Simulation summary

- rhombohedral MgIn2HfO6 [R3, No. 146], In(Hf)^{0}, 40-atom host supercell: r2SCAN calculated maximum bandgap in the neighbourhood of the Fermi energy 3.049 eV, calculated energy gap between occupied and unoccupied states 0.000 eV
- monoclinic Cd2Zn3S2Se3 [Cm, No. 8]: HSE06 calculated maximum bandgap in the neighbourhood of the Fermi energy 1.764 eV, calculated energy gap between occupied and unoccupied states 1.764 eV
- trigonal WMo2S5Te [P3m1, No. 156], W(S)^{0} (site 1 of 5), 63-atom host supercell: MGGAC calculated maximum bandgap in the neighbourhood of the Fermi energy 0.456 eV, calculated energy gap between occupied and unoccupied states 0.038 eV
- monoclinic In5Ga2P4As3 [Cm, No. 8]: HSE06 calculated maximum bandgap in the neighbourhood of the Fermi energy 0.621 eV, calculated energy gap between occupied and unoccupied states 0.621 eV
- trigonal BaMgBiH [P3m1, No. 156]: HSE06 calculated maximum bandgap in the neighbourhood of the Fermi energy 2.024 eV, calculated energy gap between occupied and unoccupied states 2.024 eV
- hexagonal GeSb4Te7, Zn(Ge), 1 out of 4: HSE06 calculated maximum bandgap in the neighbourhood of the Fermi energy 0.458 eV, calculated energy gap between occupied and unoccupied states 0.458 eV [measured: GeSb4Te7 (amorphous): optical gap = 0.5 eV (film, optical transmission)]
- triclinic In2S3 [P-1, No. 2]: PBEsol calculated maximum bandgap in the neighbourhood of the Fermi energy 1.195 eV, calculated energy gap between occupied and unoccupied states 1.195 eV [measured: In2S3 (I41/amd): band gap = 2.1 eV]
- triclinic Mg4Al2Ta2SeN7 [P1, No. 1], dopants on mutually distant sites: rMS-RPBEl calculated maximum bandgap in the neighbourhood of the Fermi energy 2.448 eV, calculated energy gap between occupied and unoccupied states 0.485 eV
- NaCaLuH6 [P-6]: HSE06 calculated maximum bandgap in the neighbourhood of the Fermi energy 4.226 eV, calculated energy gap between occupied and unoccupied states 4.226 eV
- trigonal MgCdHg2Se4 [P3m1, No. 156]: HSE06 calculated maximum bandgap in the neighbourhood of the Fermi energy 0.762 eV, calculated energy gap between occupied and unoccupied states 0.762 eV
- Ga2Al4P3As3 [Pm], Sn substituting for As (site 3 of 3), 1 in 6: r2SCAN (remark: doubtful: the moment doesn't fit the electron count, so bands are partly filled on this k-mesh) calculated maximum bandgap in the neighbourhood of the Fermi energy 0.474 eV, calculated energy gap between occupied and unoccupied states 0.000 eV
- cubic FrAt [Pm-3m, No. 221]: RS-DDH calculated maximum bandgap in the neighbourhood of the Fermi energy 4.102 eV, calculated energy gap between occupied and unoccupied states 4.102 eV
- LiNbO3-type ZnTiO3 [R3c], Fe substituting for Ti, 1 in 8: HSE06 (remark: doubtful) calculated maximum bandgap in the neighbourhood of the Fermi energy 2.287 eV [measured: undoped ZnTiO3 (R-3): band gap = 3.06 eV]
- LaInOSe2 [Aem2], neutral La vacancy, 30-atom cell: DD-r2SCANH (remark: doubtful: the moment doesn't fit the electron count, so bands are partly filled on this k-mesh) calculated maximum bandgap in the neighbourhood of the Fermi energy 1.080 eV, calculated energy gap between occupied and unoccupied states 0.000 eV, total spin moment per cell 0.500 μ_B, largest local magnetic moment (spin contribution) 0.124 μ_B
- thortveitite-type Ca2As2O7, H(O) (site 1 of 3), 1 out of 21: r2SCANh (remark: doubtful: the cell's symmetry or starting geometry may have kept it from a lower structure) calculated maximum bandgap in the neighbourhood of the Fermi energy 1.936 eV, calculated energy gap between occupied and unoccupied states 1.265 eV
- In4Al4As3Sb5 [Fmm2]: vdW-DF3-opt2 calculated maximum bandgap in the neighbourhood of the Fermi energy 0.217 eV, calculated energy gap between occupied and unoccupied states 0.217 eV
- Mo2VSe5Te, 2D form: r2SCAN calculated maximum bandgap in the neighbourhood of the Fermi energy 0.308 eV, calculated energy gap between occupied and unoccupied states 0.308 eV
- MgSnSi2O6, Mg(Si)^{0} in a sheet, 30-atom host supercell: HSE06 calculated maximum bandgap in the neighbourhood of the Fermi energy 3.672 eV, calculated energy gap between occupied and unoccupied states 0.083 eV, total spin moment per cell 2 μ_B, largest local magnetic moment (spin contribution) 0.220 μ_B
- cubic Cs2TlRhCl6 [Fm-3m, No. 225], Se(Cl), 1 out of 24: r2SCAN calculated maximum bandgap in the neighbourhood of the Fermi energy 0.842 eV, calculated energy gap between occupied and unoccupied states 0.000 eV
- monoclinic Rb2YScSe4 [P2/m, No. 10]: HSE06 calculated maximum bandgap in the neighbourhood of the Fermi energy 2.570 eV, calculated energy gap between occupied and unoccupied states 2.570 eV
- Sc2InN3 [Pmmm], neutral Sc-on-In antisite, 48-atom cell: HSE06 calculated maximum bandgap in the neighbourhood of the Fermi energy 1.851 eV, calculated energy gap between occupied and unoccupied states 1.851 eV
- Sc3In2AlN6 [Pmm2], neutral Al-on-In antisite (site 2 of 2), 48-atom cell: LC-ωPBE calculated maximum bandgap in the neighbourhood of the Fermi energy 7.424 eV, calculated energy gap between occupied and unoccupied states 7.424 eV
- monoclinic Cs2CO3 [P21/c, No. 14], V(C)^{0}, 24-atom host supercell: DD-r2SCANH calculated maximum bandgap in the neighbourhood of the Fermi energy 5.872 eV, calculated energy gap between occupied and unoccupied states 5.872 eV
- orthorhombic ScInN2 [Pmma, No. 51], C(N) (next to 5 In and 1 Sc), 1 out of 16: HSE06 calculated maximum bandgap in the neighbourhood of the Fermi energy 1.310 eV, calculated energy gap between occupied and unoccupied states 0.000 eV
- Ba2BiTaO6 [R-3], Ga substituting for Ta, 1 in 4: HSE06 calculated maximum bandgap in the neighbourhood of the Fermi energy 1.452 eV, calculated energy gap between occupied and unoccupied states 0.673 eV [measured: Ba2BiTaO6 (R-3): band gap = 3.2 eV (film, 40 nm, optical absorption)]
- orthorhombic SrCaSn2O6 [Pmn21, No. 31], N(O) (site 4 of 4), 1 out of 24: HSE06 calculated maximum bandgap in the neighbourhood of the Fermi energy 2.447 eV, calculated energy gap between occupied and unoccupied states 2.447 eV, total spin moment per cell 1 μ_B, largest local magnetic moment (spin contribution) 0.741 μ_B
- GeSi13 [P1]: vdW-DF3-opt1 calculated maximum bandgap in the neighbourhood of the Fermi energy 0.537 eV, calculated energy gap between occupied and unoccupied states 0.537 eV
- CsCdBiBr6 [P312], In substituting for Cd, 1 in 6: HSE12 calculated maximum bandgap in the neighbourhood of the Fermi energy 2.108 eV, calculated energy gap between occupied and unoccupied states 1.293 eV, total spin moment per cell 1 μ_B, largest local magnetic moment (spin contribution) 0.438 μ_B
- Ruddlesden–Popper Sr4Ti3O10: r2SCAN+D3(BJ)-ATM calculated maximum bandgap in the neighbourhood of the Fermi energy 2.277 eV, calculated energy gap between occupied and unoccupied states 2.277 eV [measured: Sr4Ti3O10 (I4/mmm): band gap = 3.39 eV (film, 49.3 nm, in the basal plane, ellipsometry and reflectivity)]
- fergusonite LuNbO4 [C2/c], Ge substituting for Nb, 1 in 4: r2SCAN+D3(BJ)-ATM calculated maximum bandgap in the neighbourhood of the Fermi energy 3.983 eV, calculated energy gap between occupied and unoccupied states 0.000 eV
- cubic HfVF6 [Fm-3m, No. 225]: DD-r2SCANH (remark: doubtful) calculated maximum bandgap in the neighbourhood of the Fermi energy 6.441 eV
- tetradymite-type Bi2Se2Te: HSE06+D3(BJ) calculated maximum bandgap in the neighbourhood of the Fermi energy 1.144 eV, calculated energy gap between occupied and unoccupied states 1.144 eV [measured: Bi2Se2Te (alloy, R-3m): band gap = 0.25 eV (ARPES at 10-80 K)]